C15 TiCr<sub>2</sub> (at 8 GPa) was studied in WC, where its DOS within ~0.2 eV of E<sub>F</sub> equals 0.532 states/eV per atom.
HfPd<sub>2</sub>In (P4/mmm) (-0.75% uniaxial strain along [100]) was studied in HSEsol, where its DOS within ~0.2 eV of E<sub>F</sub> equals 0.339 states/eV per atom, its Fermi velocity averaged over the Fermi surface equals 5.458 10⁵ m/s, its strain energy equals 0.171 meV/atom and its axial stress under uniaxial loading (tensile positive) equals -0.614 GPa.
Within hybrid DFT (HSE06), Cd<sub>3</sub>SbI<sub>3</sub> (Pm-3m) is found to have a DOS within ~0.2 eV of E<sub>F</sub> of 0.165 states/eV per atom.
La<sub>2</sub>Cu<sub>3</sub>ZnSn<sub>4</sub> (P-4m2) was studied in DFT (r2SCAN), where its DOS within ~0.2 eV of E<sub>F</sub> equals 0.294 states/eV per atom.
Within BEEF-vdW, Au<sub>2</sub>AgCu<sub>2</sub>Sn<sub>2</sub> (C2/m) (remark: doubtful) is found to have a DOS within ~0.2 eV of E<sub>F</sub> of 0.318 states/eV per atom.
BaPbNCl (Pmm2) (at 6 GPa) was studied in WC, where its DOS within ~0.2 eV of E<sub>F</sub> equals 0.226 states/eV per atom and its Fermi velocity averaged over the Fermi surface equals 4.589 10⁵ m/s.
HfVNi<sub>4</sub>Si<sub>4</sub> (Cmmm) was studied in DFT (PBEsol), where its DOS within ~0.2 eV of E<sub>F</sub> equals 0.672 states/eV per atom.
ZrMoCN (R3m) (at 12 GPa) was studied in WC, where its DOS within ~0.2 eV of E<sub>F</sub> equals 0.358 states/eV per atom and its Fermi velocity averaged over the Fermi surface equals 5.181 10⁵ m/s.
In the lab, unstrained Mn2AlB2 (Cmmm) shows an ordered moment of 0.71 μB (for Mn, 1.6 K, neutron powder diffraction). Within optB88-vdW, manganese aluminum boride MAB phase (Cmmm) (+1.2% biaxial strain in the (100) plane) is found to have a DOS within ~0.2 eV of E<sub>F</sub> of 0.524 states/eV per atom, a spin polarisation of the electronic states near the Fermi level of 33.15 % and a maximum atom-resolved spin moment of 0.430 μB.
LuMg<sub>2</sub>La (Fm-3m) was studied in DFT-LDA, where its DOS within ~0.2 eV of E<sub>F</sub> equals 1.044 states/eV per atom and its Fermi velocity averaged over the Fermi surface equals 3.177 10⁵ m/s.
Nb<sub>5</sub>Pb (Cmmm) was studied in DFT-LDA, where its DOS within ~0.2 eV of E<sub>F</sub> equals 0.873 states/eV per atom.
Within r²SCAN+D3(BJ), TiOCl (Pmmn) (-1.5% uniaxial strain along [010]) (remark: doubtful: the average over energy may be far from the value at the Fermi level itself, and can even change the other way) is found to have a DOS within ~0.2 eV of E<sub>F</sub> of 0.506 states/eV per atom.
Zr<sub>2</sub>IrRh<sub>3</sub> (R-3m) was studied in AM05, where its DOS within ~0.2 eV of E<sub>F</sub> equals 1.045 states/eV per atom.
Within optB88-vdW, Ti2ScN (R-3m) (on the lattice of Ti2GaN) is found to have a DOS within ~0.2 eV of E<sub>F</sub> of 0.952 states/eV per atom and a Fermi velocity averaged over the Fermi surface of 2.402 10⁵ m/s.
Within DFT (PBEsol), CoNi7 (Fm-3m) (-1.5% biaxial strain in the (001) plane, other dimensions held) is found to have a DOS within ~0.2 eV of E<sub>F</sub> of 1.514 states/eV per atom, a spin polarisation of the electronic states near the Fermi level of -80.05 %, a maximum atom-resolved spin moment of 1.650 μB, a strain energy of 7.974 meV/atom and a mean in-plane normal stress in the tension-positive convention of -8.301 GPa.
Within hybrid DFT (HSE06), Ca5Cd4Sn (P4/mmm) (on the lattice of Ca5In4Sn) is found to have a DOS within ~0.2 eV of E<sub>F</sub> of 0.522 states/eV per atom.
MnNi<sub>6</sub>Ga (P-6m2) was studied in DFT (r2SCAN), where its DOS within ~0.2 eV of E<sub>F</sub> equals 0.741 states/eV per atom, its spin polarisation of the electronic states near the Fermi level equals -48.50 % and its maximum atom-resolved spin moment equals 3.684 μB.
Within hybrid DFT (HSE06), In<sub>4</sub>AlNSb<sub>4</sub> (R3m) is found to have a DOS within ~0.2 eV of E<sub>F</sub> of 0.111 states/eV per atom.
Within DFT (r2SCAN), SrAuGe<sub>3</sub> (I4mm) is found to have a DOS within ~0.2 eV of E<sub>F</sub> of 0.225 states/eV per atom.
Within hybrid DFT (HSE06), Ru<sub>2</sub>NiAl (P4/mmm) is found to have a DOS within ~0.2 eV of E<sub>F</sub> of 0.459 states/eV per atom and a Fermi velocity averaged over the Fermi surface of 6.361 10⁵ m/s.
Co<sub>2</sub>Cu<sub>3</sub>Fe<sub>3</sub> (Pm) was studied in hybrid DFT (HSE06), where its DOS within ~0.2 eV of E<sub>F</sub> equals 0.331 states/eV per atom, its spin polarisation of the electronic states near the Fermi level equals -41.60 % and its maximum atom-resolved spin moment equals 3.220 μB.
Measurements on CaCo2As2 (I4/mmm) find an ordered moment of 0.37 μB (for Co, 10 K, saturation magnetisation). CaCo2As2 (I4/mmm) was studied in DFT (r2SCAN), where its DOS within ~0.2 eV of E<sub>F</sub> equals 0.437 states/eV per atom, its spin polarisation of the electronic states near the Fermi level equals 13.87 % and its maximum atom-resolved spin moment equals 0.869 μB.
Mn2SiGe (P21) was studied in LDA+SOC, where its DOS within ~0.2 eV of E<sub>F</sub> equals 0.880 states/eV per atom, its maximum atom-resolved spin moment equals 1.078 μB and its maximum on-site orbital magnetic moment (absolute value) equals 0.029 μB.
Within r²SCAN+rVV10, Si<sub>2</sub>C<sub>3</sub> (Imm2) (at 3 GPa) is found to have a DOS within ~0.2 eV of E<sub>F</sub> of 0.140 states/eV per atom.